Calculated properties

Sc4Nb4Sn3Ge (I4mm)
functional: HISS+SOC
theoretical energy band gap: 0.0 eV

SnZn4Se5 (I-4)
functional: r2SCAN meta-GGA
lowest zone-center optical phonon frequency (negative if imaginary): 52.63 1/cm

NbRuCuAl (F-43m)
functional: DFT (PBEsol)
formation energy per atom: -0.3 eV per atom

Y2ZrC2N (C2/m)
functional: PET-OMat-S (machine-learned potential)
modulus of rigidity (Hill average): 96.72 GPa
VRH-averaged elastic modulus E: 240.8 GPa
highest Γ-point phonon frequency of the simulation cell: 561.7 1/cm
formation energy referenced to the P3̄m1 phases of Y₂ZrN₃ and Y₂ZrC₃: 0.759 meV/atom
Poisson's ratio ν_H in the Hill approximation: 0.245
longitudinal sound speed in the polycrystalline material: 7.032 km s⁻¹

tetragonal PdTiHf (P4/nmm)
functional: r²SCAN+SOC
formation energy per atom: -0.5 eV per atom

wurtzite cadmium(II) selenide (P6₃mc), at 2 GPa
functional: DFT (PBEsol)
V/N: 27 Å3/atom
measured: CdSe (P63mc) at ambient pressure: volume 28.05 Å³/atom (diffraction)

orthorhombic NiSbO₂ (C222₁), +3% uniaxial deformation along [100], cell otherwise fixed
functional: r2SCAN meta-GGA
electronic density of states near the Fermi level (within about 0.2 eV): 0.111 states/eV per atom
spin polarization P close to the Fermi level: -65.94 %
maximum local spin moment: 1.064 μ_B
E(ε) − E(0): 4.714 meV/atom
stress along the uniaxial loading direction (positive for tension): 3.567 GPa

tetragonal AlInCu₂Se₄ (I4̄), biaxial ε_∥ = -0.75%, (001) plane
functional: r2SCAN meta-GGA
V/N: 23 Å3/atom